Simulation summary

As measured, undoped SnO2 (P42/mnm) has a band gap of 3.6 eV (300 K, optical). HSE06 hybrid DFT gives P substituting for O in anatase-type SnO2 [I41/amd] (1 in 20) a calculated largest eigenvalue gap in the neighborhood of the Fermi level of 1.940 eV, a calculated energy gap between occupied and unoccupied states of 1.940 eV, a total magnetization of the cell of 1 μB and a maximum atom-resolved spin moment of 0.463 μB.

As measured, undoped SiC (3C, F-43m) has a band gap of 2.2 eV (bulk). HSE03 predicts that In$_{Si}$ in zinc-blende SiC (1 out of 27) has a calculated largest eigenvalue gap in the neighborhood of the Fermi level of 1.679 eV and a calculated energy gap between occupied and unoccupied states of 0.000 eV.

As measured, Si0.5Ge0.5 (alloy, amorphous) has an optical gap of 1.45 eV (film, hydrogenated a-Si,Ge:H, about 50 at.% Ge, glow discharge, Tauc plot). GGA-PBEsol gives P substituting for Ge in SiGe [Imm2] (under -1.2% of biaxial strain in the (110) plane, 1 in 16) a calculated largest eigenvalue gap in the neighborhood of the Fermi level of 0.356 eV and a calculated energy gap between occupied and unoccupied states of 0.000 eV.

MS2 gives La substituting for Ba in BaTe2O6 [P21/m] (1 in 4) a calculated largest eigenvalue gap in the neighborhood of the Fermi level of 1.885 eV and a calculated energy gap between occupied and unoccupied states of 0.000 eV.

PBE0 predicts that a neutral O vacancy (site 4 of 5) in Sc2TiSiO7 [Cm] (33-atom cell) has a calculated largest eigenvalue gap in the neighborhood of the Fermi level of 3.496 eV and a calculated energy gap between occupied and unoccupied states of 3.022 eV.

GGA-PBEsol predicts that S$_{N}$ (next to 3 Ge and 1 Si) in ordered Ge$_{1.5}$Si$_{1.5}$N$_4$ [R$\bar{3}$m, no. 166] (1 out of 16) has a calculated largest eigenvalue gap in the neighborhood of the Fermi level of 0.924 eV and a calculated energy gap between occupied and unoccupied states of 0.000 eV.

In experiments on undoped WO3 (phase not stated), the band gap is 2.6 eV (direct). GGA-PBEsol predicts that F$_{O}$ (next to 2 W) in WO$_3$ [Cmcm, no. 63] (dopant: F, 8.33%) has a calculated largest eigenvalue gap in the neighborhood of the Fermi level of 0.510 eV and a calculated energy gap between occupied and unoccupied states of 0.000 eV.

WC gives V$_{P}$ (q = 0) in KNiPS$_4$ [P4$_2$/mnm, no. 136] (cell size N$_{atoms}$ = 28) (remark: doubtful) a calculated largest eigenvalue gap in the neighborhood of the Fermi level of 0.321 eV.

PBE+D4 gives P$_{Sb}$ in HgSb$_2$O$_6$ [P$\bar{3}$1m, no. 162] (1 out of 6) a calculated largest eigenvalue gap in the neighborhood of the Fermi level of 0.488 eV and a calculated energy gap between occupied and unoccupied states of 0.488 eV.

GGA-PBE predicts that Zn substituting for Al (site 1 of 3) in GaAl3B2As6 [Cm] (1 in 9) has a calculated largest eigenvalue gap in the neighborhood of the Fermi level of 0.486 eV and a calculated energy gap between occupied and unoccupied states of 0.000 eV.

In the lab, undoped CuGaS2 (chalcopyrite, I-42d) shows a band gap of 2.4 eV (300 K). GGA-PBEsol predicts that Hg$_{Ga}$ in chalcopyrite CuGaS$_2$ (dopant: Hg, 10%) has a calculated largest eigenvalue gap in the neighborhood of the Fermi level of 0.739 eV and a calculated energy gap between occupied and unoccupied states of 0.000 eV.

Experimentally, undoped Zr3N4 (phase not stated) has a band gap of 2.2 eV (approximate value). B3LYP+D3(BJ)-ATM gives C$_{N}$ in Zr$_3$N$_4$ [I4$_1$/amd, no. 141] (1 out of 16) a calculated largest eigenvalue gap in the neighborhood of the Fermi level of 0.764 eV and a calculated energy gap between occupied and unoccupied states of 0.000 eV.

PBE+D3 predicts that Cl$_{Te}$ in Ga$_4$TeSe$_2$S [P2/m, no. 10] (dopant: Cl, 25%) (remark: doubtful) has a calculated largest eigenvalue gap in the neighborhood of the Fermi level of 0.410 eV.

B3LYP gives Cr$_{Mn}$ in Sc$_2$MnSe$_4$ [I4$_1$/amd, no. 141] (1 out of 4) a calculated largest eigenvalue gap in the neighborhood of the Fermi level of 0.668 eV, a calculated energy gap between occupied and unoccupied states of 0.000 eV, a total magnetization of the cell of 19 μB and a maximum atom-resolved spin moment of 4.399 μB.

GGA-PBEsol predicts that a zinc-on-boron substitution in cristobalite-type BPO₄ [#82] (12.5% Zn-doped) has a calculated largest eigenvalue gap in the neighborhood of the Fermi level of 6.289 eV and a calculated energy gap between occupied and unoccupied states of 0.184 eV.

GGA-PBEsol gives Ga substituting for In (GaIn) in elpasolite cesium silver indium chloride (1 in 4) a calculated largest eigenvalue gap in the neighborhood of the Fermi level of 0.795 eV and a calculated energy gap between occupied and unoccupied states of 0.795 eV.

When undoped CdTe (cubic, F-43m) is measured, the band gap is 1.45 eV. GGA-PBE predicts that Au$_{Cd}$ in zinc-blende CdTe (1 out of 16) has a calculated largest eigenvalue gap in the neighborhood of the Fermi level of 0.703 eV and a calculated energy gap between occupied and unoccupied states of 0.000 eV.

r2SCAN meta-GGA gives YLuTa$_2$O$_8$ [C2, no. 5] a calculated largest eigenvalue gap in the neighborhood of the Fermi level of 4.573 eV and a calculated energy gap between occupied and unoccupied states of 4.573 eV.

DFT-LDA gives chalcopyrite MgSnAs$_2$ a calculated largest eigenvalue gap in the neighborhood of the Fermi level of 0.459 eV and a calculated energy gap between occupied and unoccupied states of 0.459 eV.

HSE06 hybrid DFT predicts that SnSi2O6 [C2] has a calculated largest eigenvalue gap in the neighborhood of the Fermi level of 5.067 eV and a calculated energy gap between occupied and unoccupied states of 5.067 eV.

HSE06@PBE predicts that a neutral Si-on-C antisite (next to 3 Si) in SnSi4C5 [Imm2] (30-atom cell) has a calculated largest eigenvalue gap in the neighborhood of the Fermi level of 1.265 eV and a calculated energy gap between occupied and unoccupied states of 1.265 eV.

DFT-LDA predicts that InGa2Al2As5 [R3m] has a calculated largest eigenvalue gap in the neighborhood of the Fermi level of 0.225 eV and a calculated energy gap between occupied and unoccupied states of 0.225 eV.

GGA-PBEsol predicts that V$_{Zn}$ (q = 0) (site 1 of 2) in CdZn$_2$Se$_3$ [P6$_3$mc, no. 186] (cell size N$_{atoms}$ = 48) has a calculated largest eigenvalue gap in the neighborhood of the Fermi level of 0.770 eV and a calculated energy gap between occupied and unoccupied states of 0.000 eV.

HSE06@PBE gives Na$_6$S$_2$O$_8$FCl [Fm$\bar{3}$m, no. 225] a calculated largest eigenvalue gap in the neighborhood of the Fermi level of 6.633 eV and a calculated energy gap between occupied and unoccupied states of 6.633 eV.